Calculated properties

We ran SG4 on Pb9Sb8S21 (C2/c) and found that its calculated E_gap is 1.23 eV. Measurements on Pb9Sb8S21 (C2/c) find a band gap of 1.5 eV (powder, diffuse reflectance absorption edge).

We ran HSE06 hybrid DFT on Ag9Al5Ga (R3) (remark: doubtful) and found that its density of states within about 0.4 eV of the Fermi energy is 0.228 states/eV per atom.

We ran r2SCAN meta-GGA on Zn2SbTi3O8 (R-3m) and found that its mean atomic volume is 11.5 A^3/atom.

When Si5Ge6C (P3m1) (-1.5% uniaxial strain along [0001]) is calculated with GFN1-xTB (tight binding), the elastic strain energy is 1.971 meV atom⁻¹ and the stress along the uniaxial loading direction (positive for tension) is -1.950 GPa.

We ran MACE-MPA-0+D3(BJ) (machine-learned potential) on C14H12N2S4 (P-1) (at 2 GPa) and found that its min. optical phonon freq. at Γ (imag. as negative) is 50.23 cm-1.

We ran r2SCAN meta-GGA on Y6IrTeSe (P-62c) and found that its mass density is 6.607 g/cm^3, its average nearest-neighbour interatomic distance is 3.037 Å, its lattice constant a is 8.206 Å, its lattice parameter c is 8.035 Å and its mean first-shell distance at the Y site is 3.358 Å.

We ran MACE-MPA-0 (machine-learned potential) on Au4TeSe5 (I4/m) and found that its incompressibility is 83 GPa.

We ran r2SCAN meta-GGA on B1 chromium monocarbide (-3% biaxial strain in the (001) plane) (remark: doubtful) and found that its min. optical phonon freq. at Γ (imag. as negative) is 335.6 cm-1.

When the Zr-Mn-In compound Zr2Mn3In (R-3m) (at 5 GPa) is calculated with r2SCAN meta-GGA, the lattice constant a is 4.920 Å, the lattice parameter c is 13.27 Å, the mass density is 8.279 g/cm^3, the average nearest-neighbour interatomic distance is 2.626 Å and the In-site bond length averaged over the 6 nearest neighbours is 2.628 Å.

We ran r2SCAN meta-GGA on LiAgCu4Ga2S8 (Amm2) (-1% biaxial strain in the (010) plane) and found that its lattice constant a is 7.559 Å, its lattice parameter b is 7.737 Å, its lattice parameter c is 10.23 Å, its mass density is 4.245 g/cm^3, its average nearest-neighbour interatomic distance is 2.276 Å and its smallest first-neighbour distance of gallium is 2.255 Å.

We ran DFT (PBEsol) on the Ta-Ag-Ni compound Ta2Ag9Ni (P4/mmm) (remark: doubtful) and found that its magnetic moment is 0.24 Bohr magnetons per atom.

We ran BLYP on the Cr-Au compound CrAu3 (P63/mmc) (spins up-up-down-down) and found that its magnetic moment is 0.00 Bohr magnetons per atom.

We ran r2SCAN meta-GGA on the Ni-Ag-Cu-Sn compound Ni3AgCu2Sn2 (R3m) and found that its mean atomic volume is 14.0 A^3/atom.

When the Sr-Mg-Ag-In compound SrMgAg2In2 (P-3m1) (+1% biaxial strain in the (0001) plane) is calculated with r2SCAN meta-GGA, the mean atomic volume is 25.2 A^3/atom.

When Ti3Ge (Pm-3n) is calculated with mBEEF, the density of states within about 0.2 eV of the Fermi energy is 1.429 states/eV per atom.

We ran DFT (PBEsol) on TiFeRhGe (titanium iron rhodium germanide) (F-43m) (on the lattice of MnFeRhGe) and found that its average nearest-neighbour interatomic distance is 2.519 Å and its Ti-site bond length averaged over the 8 nearest neighbours is 2.519 Å.

We ran r2SCAN meta-GGA on Cu4Se (copper selenide) (P-421c) and found that its density of states within about 0.4 eV of the Fermi energy is 0.215 states/eV per atom.

When SrMg2PbTe4 (strontium magnesium lead telluride) (P2/m) is calculated with HSE06 hybrid DFT, the calculated E_gap is 1.30 eV.

When Sr2FeCuO4 (strontium iron copper oxide) (C2/m) (at 4.5 GPa) is calculated with HSE06 hybrid DFT, the mean atomic volume is 14.3 A^3/atom.

We ran r2SCAN meta-GGA on CaAlF5 (Immm) (on the lattice of CaCoF5) and found that its calculated E_gap is 7.50 eV.

We ran r2SCAN meta-GGA on Nb4W5Mo (P4/mmm) and found that its mean atomic volume is 16.6 A^3/atom.

We ran PET-OMat-S+D3(BJ) (machine-learned potential) on Hf3SnS7Se (P3m1) and found that its G_VRH is 27.29 GPa, its VRH Young's modulus is 67.06 GPa, its elastic tensor component C11 is 137.8 GPa, its elastic tensor component C12 is 33.15 GPa, its elastic tensor component C13 is 11.50 GPa and its elastic tensor component C33 is 44.54 GPa.

We ran rVV10 on CH3SiNO (Pnma) (-2% biaxial strain in the (001) plane) and found that its calculated lowest direct band-gap energy E_dir is 5.476 eV.

When Sr4Ca2SnGeSe8 (C2/m) is calculated with DFT (PBEsol) (remark: doubtful), the direction-averaged hole mass mh (harmonic mean) is 0.763 m₀.

We ran r2SCAN meta-GGA on Ta3W2Co (Cmmm) (on the lattice of Ta3W2Mo) and found that its density of states within about 0.4 eV of the Fermi energy is 0.670 states/eV per atom, its electron spin polarization in an energy window around EF is 22.52 % and its largest single-site spin moment (m_max) is 1.577 Bohr magnetons.

We ran mBEEF on FePb2C6P6 (P-3) and found that its calculated lowest direct band-gap energy E_dir is 1.377 eV.

We ran CAM-B3LYP on RbYbSe2 (rubidium ytterbium selenide) (R-3m) (-1% biaxial strain in the (0001) plane) (remark: 4f levels left out) and found that its calculated E_gap is 5.58 eV.

When Sn3SSe5 (Cm) (on the lattice of Pt3SSe5) is calculated with rev-vdW-DF2, the density of states within about 0.2 eV of the Fermi energy is 0.280 states/eV per atom.

When WFe3Si2 (tungsten iron silicide) (P4/mmm) (at 3 GPa) is calculated with r2SCAN meta-GGA, the volumetric strain is -0.998 %.

We ran DFT (PBEsol) on the Ag-Al compound Ag8Al (C2/m) and found that its E_f is -0.05 eV per atom.

When the Co-Ni-Al compound CoNi4Al5 (P3m1) (-1.2% biaxial strain in the (0001) plane) is calculated with HSE06 hybrid DFT, the density of states within about 0.2 eV of the Fermi energy is 0.314 states/eV per atom, the electron spin polarization in an energy window around EF is -17.57 % and the largest single-site spin moment (m_max) is 1.806 Bohr magnetons.

When Ag2FeCuP2O8 (P-4) is calculated with r2SCAN meta-GGA (remark: without LO-TO splitting), the highest phonon wavenumber at q = 0 (without LO–TO splitting) is 1029 cm-1.